Benchmark for MnSb2F12 (P-1)

Volume
- calculated, DFT (LDA): 12.67 Å³/atom
- calculated, r2SCAN+rVV10: 13.26 Å³/atom
- calculated, DFT-PBE: 16.95 Å³/atom
- calculated, r2SCAN+U+rVV10: 13.3 Å³/atom
- calculated, rVV10: 13.94 Å³/atom
- calculated, rev-vdW-DF2: 13.84 Å³/atom
- measured: 14.37 Å³/atom (diffraction)